Computed values

Q: What does PET-OMat-S (machine-learned potential) give for Sc2PtAl4Ge2 (No. 139)?
A: The volume per atom is 18.3 Å^3/atom.

Task: estimate the rVV10 result for Zr2TaS5Te (No. 8) (biaxial ε_∥ = +0.5%, (001) plane).
Answer: volume per atom 23.9 Å^3/atom

Task: estimate the rev-vdW-DF2 result for SeO2 (No. 19) (external pressure of 3 GPa).
Answer: volume per atom 13.1 Å^3/atom
As measured, SeO2 (P42/mbc) at ambient pressure has a volume of 14.58 Å³/atom (139 K, diffraction).

Task: estimate the DFT-PBEsol result for In2S3 (No. 9) (-4.5% axial strain in the [010] direction).
Answer: volume per atom 25.4 Å^3/atom
When unstrained In2S3 (R-3c) is measured, the volume is 21.83 Å³/atom (diffraction).

Task: estimate the PET-OMat-S (machine-learned potential) result for Mn7Al2O6 (No. 12).
Answer: volume per atom 14.6 Å^3/atom

Q: What does PET-OMat-S (machine-learned potential) give for NbW5Mo (No. 42) (biaxial ε_∥ = +2%, (010) plane)?
A: The volume per atom is 16.7 Å^3/atom.

Task: estimate the DFT-PBEsol result for V2W2Mo3 (No. 12).
Answer: volume per atom 14.8 Å^3/atom

Task: estimate the rev-vdW-DF2 result for GeBiSe (C2/m).
Answer: volume per atom 29.7 Å^3/atom

Q: What does HSE03 give for V5Mo2 (No. 139)?
A: The volume per atom is 13.7 Å^3/atom.

Q: What does DFT-PBEsol give for FeCoPt (No. 194) (external pressure of 3 GPa)?
A: The volume per atom is 12.3 Å^3/atom.

Task: estimate the DFT-HSE06 result for CaCdPH (P63mc) (+2% biaxial strain in the (0001) plane).
Answer: volume per atom 19.6 Å^3/atom

Task: estimate the DFT-PBEsol result for MgLa3Ru (No. 221) (biaxial ε_∥ = +1%, (001) plane).
Answer: volume per atom 32.9 Å^3/atom

Q: What does DFT-PBEsol give for NaTaO2 (R3m)?
A: The volume per atom is 10.9 Å^3/atom.

Q: What does DFT-PBEsol give for cubic perovskite LiSrH3?
A: The volume per atom is 10.6 Å^3/atom.

Q: What does PET-MAD-S 1.6+D3(BJ) (machine-learned potential) give for Ba3As2S8 (P-3m1)?
A: The volume per atom is 26.4 Å^3/atom.

Task: estimate the MACE-MPA-0 (machine-learned potential) result for BaSrIrMg (R3m) (+2.4% biaxial strain in the (0001) plane).
Answer: volume per atom 37.9 Å^3/atom